Simulation summary

## RbTaF3 (Pm-3m)
GGA-PBEsol results
remark: doubtful: the cells may be in different spin or electronic states, so their differences needn't come from the stated change
ΔH_f: -1.8 eV/atom

## LiCuAl2Se4 (I-42m)
sX-LDA results
calculated E_g (direct): 2.649 eV

## LuTaN2O (Pmc21), lattice parameters set to LaTaN2O values
HSE results
calculated E_g (direct): 2.982 eV

## BaSrMo2O8 (I-4m2)
r²SCAN results
atomic volume: 18 A^3/atom

## TiMoP (Pmmn)
vdW-DF-cx results
calculated electronic band gap: 0.0 eV

## TiPd5P (P4/mmm)
PET-OMat-S (machine-learned potential) results
elastic stiffness constant C44: 59.87 GPa
VRH Poisson's ratio: 0.342
v_L (polycrystal): 5.052 km/s
polycrystalline shear wave velocity: 2.475 km/s
elastic-constant Debye temperature T_D: 334.0 K

## AcZn2PN4 (I-42m), +0.75% biaxial strain in the (100) plane
HSE results
calculated electronic band gap: 2.6 eV

## AgAuI2 (P63/mmc)
PET-OMAD-S (machine-learned potential) results
atomic volume: 34 A^3/atom

## Ba2AgAuAs2 (P-6m2)
SevenNet-0 (machine-learned potential) results
atomic volume: 29 A^3/atom

## Ta2Mo (P4/nmm)
GAM results
elastic stiffness constant C33: 312.3 GPa
elastic stiffness constant C44: 127.4 GPa
VRH Poisson's ratio: 0.292
v_L (polycrystal): 4.958 km/s
polycrystalline shear wave velocity: 2.688 km/s
elastic-constant Debye temperature T_D: 344.9 K

## Zr6Ag3Al2In (Cmmm)
r²SCAN results
ΔH_f: -0.3 eV/atom

## MgCd2BeTe4 (Pm)
DFT-LDA results
calculated E_g (direct): 1.126 eV

## In2BiAs (I-42d)
r²SCAN results
atomic volume: 33 A^3/atom

## L10 MnPd
HISS results
remark: not the ground state
magnetic moment per atom: 2.4 μB/atom

## VCr2 (Fd-3m)
HSE results
lowest q = 0 optical phonon frequency ν_opt (minus sign if imaginary): 211.7 cm⁻¹

## AlNbO4 (Cmmm)
GW (G0W0 from PBEsol) results
calculated electronic band gap: 3.2 eV

## Fe2Ga2S5 (P-3m1), ε_[11-20] = -1.2%, uniaxial
rVV10 results
remark: not the ground state
magnetic moment per atom: 0.8 μB/atom

## MgGa (Cmmm)
r2SCAN-L results
electronic density of states near the Fermi level (within about 0.4 eV): 0.329 states/eV per atom

## BaSO4 (Cmcm)
r²SCAN results
calculated electronic band gap: 6.3 eV

## Bi2H2ClI3 (P3m1)
rVV10 results
reciprocal of the direction-averaged inverse hole effective mass: 0.220 m_0

## MnCoNi10 (C2/m)
r2SCAN+rVV10 results
ΔH_f: -0.1 eV/atom

## α-V2O5 (Pmmn), +1.5% shear strain between [010] and [100]
r²SCAN results
nearest-neighbor distance averaged over all atoms: 1.686 Å
first-shell V bond distance (max.): 2.028 Å

## MgMnCo4Au2N2 (I4/mmm)
AM05 results
electronic density of states near the Fermi level (within about 0.2 eV): 0.919 states/eV per atom
spin polarization near E_F: -44.53 %
max. atomic spin moment m_s: 2.980 μ_B

## Sn3Te2I2 (C2/m)
rVV10 results
reciprocal of the direction-averaged inverse hole effective mass: 0.120 m_0
Voigt–Reuss–Hill shear modulus: 10.79 GPa
Young's modulus E in the Hill approximation: 27.83 GPa
VRH Poisson's ratio: 0.290

## NiP2O6 (C2/m), lattice parameters set to NiV2O6 values
HSE results
remark: doubtful: this method may have relaxed the cell to another structure than the given one
calculated electronic band gap: 4.3 eV

## TaPdSi (P-62m), lattice parameters set to ZrPdSi values
r²SCAN results
electronic density of states near the Fermi level (within about 0.2 eV): 0.820 states/eV per atom

## CdZn2S3 (I-4m2), +3% biaxial strain in the (001) plane
HSE results
calculated E_g (direct): 2.716 eV

## Pt3S2SeOTe2 (Cm)
HSE results
remark: doubtful: it includes the strain energy of another functional's geometry
ΔH_f: -0.3 eV/atom

## hexagonal PdTe, (0001)-plane biaxial strain: +0.5%
TPSS results
electronic density of states near the Fermi level (within about 0.2 eV): 0.522 states/eV per atom
average Fermi velocity: 5.783 10⁵ m/s
E_strain: 0.518 meV atom⁻¹
⟨σ_∥⟩ (tension positive): 0.820 GPa

## L12 YPd3
r²SCAN results
atomic volume: 17 A^3/atom
observed: volume = 16.89 Å³/atom (diffraction)

## ordered Mg3In0.5Al0.5 (Amm2)
r2SCAN+rVV10 results
atomic volume: 21 A^3/atom

## Ni2InSn (P63/mmc)
PBEsol+DMFT results
calculated electronic band gap: 0.0 eV